Computed values

Formula	Space group	System	Theory	Remark	Result	measured
NiPt$_{6}$In intermetallic	P4/mmm	under biaxial strain of -1% in the (100) plane	r2SCAN	-	lattice constant c 7.770 Å; density 18.43 g/cm³; mean distance to the nearest neighbour 2.714 Å; shortest distance from In to its first shell of neighbours 2.792 Å; longest distance from In to its first shell of neighbours 2.847 Å; strain normal to the (100) plane 1.373 %	-
CO$_{2}$ phase III	-	-	HSE06+D3	-	lattice constant c 6.563 Å; density 1.605 g/cm³; mean distance to the nearest neighbour 1.162 Å; shortest distance from O to its first shell of neighbours 1.162 Å; longest distance from O to its first shell of neighbours 1.162 Å	CO2 (dry ice, Pa-3): density = 1560 kg/m³, or 1.56 g/cm³
FePdS2	P-6m2	at 16 GPa	PBEsol	doubtful	lattice constant c 7.192 Å; mean distance to the nearest neighbour 2.185 Å	-
SiNH$_{6}$F	R3m	-	HSE06+D3	doubtful: two programs disagree under rev-vdW-DF2	lattice constant c 15.45 Å; shortest distance from H to its first shell of neighbours 1.052 Å	-
cesium mercury thallium chloride CsHgTlCl$_{6}$	P312	+2% strain applied along the [11$\bar{2}$0] axis	HSE06	-	lattice constant c 7.731 Å; density 3.874 g/cm³; mean distance to the nearest neighbour 2.707 Å; shortest distance from Hg to its first shell of neighbours 2.642 Å; longest distance from Hg to its first shell of neighbours 2.764 Å; mean transverse strain -0.909 %	-
ScRhSnAl$_{4}$ intermetallic	P4/mmm	under biaxial strain of -0.5% in the (100) plane	r2SCAN	-	lattice constant c 6.790 Å; density 5.016 g/cm³; mean distance to the nearest neighbour 2.643 Å; shortest distance from Sc to its first shell of neighbours 2.969 Å; longest distance from Sc to its first shell of neighbours 3.021 Å; strain normal to the (100) plane 0.241 %	-
Chevrel-phase Mo$_{3}$S$_{4}$	-	-2.25% strain applied along the [1$\bar{1}$00] axis	r2SCAN	-	lattice constant c 11.06 Å; density 5.155 g/cm³; mean distance to the nearest neighbour 2.416 Å; shortest distance from S to its first shell of neighbours 2.409 Å; longest distance from S to its first shell of neighbours 2.459 Å; mean transverse strain 0.754 %	unstrained Mo3S4 (R-3): density = 5.2 g/cm³ (X-ray density from lattice parameters); unstrained Mo3S4 (α, R-3): a = 9.2, c = 10.88 Å
gold manganese oxide AuMnO$_{2}$	R$\bar{3}$m	-	r2SCAN	doubtful	lattice constant c 18.26 Å	-
Au$_{3}$Mg$_{4}$ intermetallic	I4/mmm	-	r2SCAN	doubtful	lattice constant c 20.72 Å	-
Zr5Ru4In	P4/mmm	+2.4% uniaxial strain along [100]	r2SCAN	-	lattice constant c 17.18 Å; density 8.768 g/cm³; mean distance to the nearest neighbour 2.856 Å; shortest distance from Zr to its first shell of neighbours 2.821 Å; longest distance from Zr to its first shell of neighbours 3.321 Å; mean transverse strain -0.706 %	-
Nb7Co6	R-3m	-1% uniaxial strain along [1-100]	r2SCAN	-	lattice constant c 25.93 Å; density 9.153 g/cm³; mean distance to the nearest neighbour 2.524 Å; shortest distance from Nb to its first shell of neighbours 2.500 Å; longest distance from Nb to its first shell of neighbours 3.145 Å; mean transverse strain 0.271 %	-
InGa$_{2}$ intermetallic	I4/mmm	under biaxial strain of +3% in the (001) plane	r2SCAN	doubtful: the k-mesh, or the interpolation on it, may be too coarse	lattice constant c 10.69 Å; density 6.509 g/cm³; mean distance to the nearest neighbour 2.949 Å; shortest distance from Ga to its first shell of neighbours 2.850 Å; longest distance from Ga to its first shell of neighbours 3.483 Å; strain normal to the (001) plane -2.567 %	-
CoCuAl$_{2}$ intermetallic	I4/mmm	-	r2SCAN	doubtful: two programs disagree under PBEsol	lattice constant c 11.81 Å	-
AlBSb$_{2}$	R3m	under biaxial strain of +2.25% in the (10$\bar{1}$0) plane	r2SCAN	-	lattice constant c 41.32 Å; density 4.763 g/cm³; mean distance to the nearest neighbour 2.434 Å; shortest distance from Sb to its first shell of neighbours 2.310 Å; longest distance from Sb to its first shell of neighbours 2.739 Å; strain normal to the (10-10) plane -1.125 %	-
MgPd3Cu2	P-3m1	+1.5% biaxial strain in the (10-10) plane	r2SCAN	-	lattice constant c 5.326 Å; density 9.242 g/cm³; mean distance to the nearest neighbour 2.603 Å; shortest distance from Cu to its first shell of neighbours 2.596 Å; longest distance from Cu to its first shell of neighbours 2.716 Å; strain normal to the (10-10) plane -1.343 %	-
Sc$_{2}$AsTe	R$\bar{3}$m	+2% strain applied along the [11$\bar{2}$0] axis	r2SCAN	-	lattice constant c 19.93 Å; density 5.241 g/cm³; mean distance to the nearest neighbour 2.773 Å; shortest distance from Sc to its first shell of neighbours 2.702 Å; longest distance from Sc to its first shell of neighbours 3.006 Å; mean transverse strain -0.500 %	-
Fe$_{5}$Co$_{2}$Pt$_{2}$Ni intermetallic	P4mm	under biaxial strain of -1.2% in the (100) plane	PBEsol	-	lattice constant c 16.39 Å; density 11.91 g/cm³; mean distance to the nearest neighbour 2.483 Å; shortest distance from Ni to its first shell of neighbours 2.440 Å; longest distance from Ni to its first shell of neighbours 2.714 Å; strain normal to the (100) plane 1.153 %	-
GaAl$_{2}$N$_{2}$As	P3m1	under biaxial strain of -0.75% in the (10$\bar{1}$0) plane	r2SCAN	-	lattice constant c 16.82 Å; density 4.549 g/cm³; mean distance to the nearest neighbour 2.002 Å; shortest distance from N to its first shell of neighbours 1.891 Å; longest distance from N to its first shell of neighbours 2.006 Å; strain normal to the (10-10) plane 0.654 %	-
ordered Al$_{0.5}$Ga$_{0.5}$	R$\bar{3}$m	under biaxial strain of -1.5% in the (0001) plane	r2SCAN	doubtful: the k-mesh, or the interpolation on it, may be too coarse	lattice constant c 13.48 Å; density 4.954 g/cm³; mean distance to the nearest neighbour 2.797 Å; shortest distance from Ga to its first shell of neighbours 2.797 Å; strain normal to the (0001) plane 0.875 %	-
Ba$_{3}$CaTa$_{4}$Ir$_{4}$ intermetallic	I4mm	+2.4% strain applied along the [100] axis	r2SCAN	-	lattice constant c 15.39 Å; density 10.05 g/cm³; mean distance to the nearest neighbour 2.883 Å; shortest distance from Ta to its first shell of neighbours 2.570 Å; longest distance from Ta to its first shell of neighbours 2.596 Å; mean transverse strain -1.151 %	-
HfGa2-type TiAl$_{2}$	-	under biaxial strain of -2.4% in the (100) plane	r2SCAN	-	lattice constant c 23.57 Å; density 3.714 g/cm³; mean distance to the nearest neighbour 2.684 Å; shortest distance from Ti to its first shell of neighbours 2.667 Å; longest distance from Ti to its first shell of neighbours 2.988 Å; strain normal to the (100) plane 1.537 %	unstrained TiAl2 (I41/amd): a = 3.971, c = 24.313 Å (powder, X-ray diffraction), density = 3.512 g/cm³ (X-ray density)
Ca4Se3	R-3m	+0.5% biaxial strain in the (11-20) plane	r2SCAN	-	lattice constant c 41.02 Å; density 3.213 g/cm³; mean distance to the nearest neighbour 2.960 Å; shortest distance from Se to its first shell of neighbours 2.958 Å; longest distance from Se to its first shell of neighbours 2.978 Å; strain normal to the (11-20) plane -0.289 %	-
Ta3Pd2	I4/mmm	-1.5% biaxial strain in the (100) plane	r2SCAN	-	lattice constant c 15.25 Å; density 15.11 g/cm³; mean distance to the nearest neighbour 2.745 Å; shortest distance from Pd to its first shell of neighbours 2.717 Å; longest distance from Pd to its first shell of neighbours 3.362 Å; strain normal to the (100) plane 2.237 %	-
Ir8Ni	I4/mmm	+1.5% uniaxial strain along [100]	r2SCAN	-	lattice constant c 3.795 Å; density 21.07 g/cm³; mean distance to the nearest neighbour 2.688 Å; shortest distance from Ni to its first shell of neighbours 2.682 Å; longest distance from Ni to its first shell of neighbours 2.744 Å; mean transverse strain -0.374 %	-